Computed values

CuB2AsS2 in I-4m2 was studied in r2SCAN, where its volume equals 14.1 Å³/atom.

Within r2SCAN+rVV10, OsOCl2 in Immm is found to have a volume of 18.2 Å³/atom.

C14 Os2Zr was studied in PBE, where its volume equals 16.9 Å³/atom. As measured, it has a volume of 16.57 Å³/atom (diffraction).

RhNbO4 in C2/m (no spin) was studied in r2SCAN, where its volume equals 11.2 Å³/atom.

Mn3B10 in C2/m (no spin) was studied in r2SCAN, where its volume equals 7.3 Å³/atom.

1T-hafnium diselenide was studied in r2SCAN+D3, where its volume equals 25.2 Å³/atom.

Within PBE, Na2GeO3 (sodium germanate) in Cmc2_1 is found to have a volume of 14.4 Å³/atom. When Na2GeO3 (Cmc21) is measured, the volume is 13.83 Å³/atom (diffraction).

Within r2SCAN+rVV10, InBi3O5Te in Pc is found to have a volume of 18.0 Å³/atom.

BiBe2Ni4Mn3 in P4/nmm was studied in r2SCAN+rVV10, where its volume equals 13.0 Å³/atom.

Within r2SCAN, Th2N2Se in P-3m1 is found to have a volume of 20.3 Å³/atom.

TmAl2 in Fd-3m was studied in r2SCAN, where its volume equals 19.4 Å³/atom.

Within r2SCAN, Pd2LaB2C in I4/mmm is found to have a volume of 13.4 Å³/atom.

La2AuZn2Si in P-6m2 was studied in r2SCAN, where its volume equals 23.5 Å³/atom.

Within PBE, NaCoPO4 (sodium cobalt phosphate) in Aem2 is found to have a volume of 14.4 Å³/atom. As measured, NaCoPO4 (P21/c) has a volume of 13.75 Å³/atom (150 K, diffraction).

Within HSE06, CdTl2F4 in I4/mmm is found to have a volume of 19.6 Å³/atom.

Within PBE, m-lithium manganese(III) oxide is found to have a volume of 9.5 Å³/atom. Experimentally, LiMnO2 (Pmmn) has a volume of 9.17 Å³/atom (diffraction).

MnBeRb2F6 in Fm-3m was studied in r2SCAN, where its volume equals 12.7 Å³/atom.

Within r2SCAN+rVV10, ZrF4 (zirconium fluoride) in I4/mmm is found to have a volume of 13.2 Å³/atom. In experiments on ZrF4 (P42/m), the volume is 12.04 Å³/atom (293 K, diffraction).

Within r2SCAN+rVV10, InNdSb2 in Cmcm is found to have a volume of 30.3 Å³/atom.

Within r2SCAN, Cu3Au-type Pt3Sc is found to have a volume of 15.7 Å³/atom. In experiments on it, the volume is 15.45 Å³/atom (diffraction).

Within PBE, BaBOF3 in P2_1 is found to have a volume of 15.6 Å³/atom. Experimentally, BaBOF3 (Pnma) has a volume of 14.17 Å³/atom (diffraction).

CoMnSi2N4 in P2221 was studied in r2SCAN, where its volume equals 10.3 Å³/atom.

Within r2SCAN, BeHfF6 in I-4 is found to have a volume of 12.1 Å³/atom.

Cr3CP in Cmcm was studied in r2SCAN, where its volume equals 11.4 Å³/atom.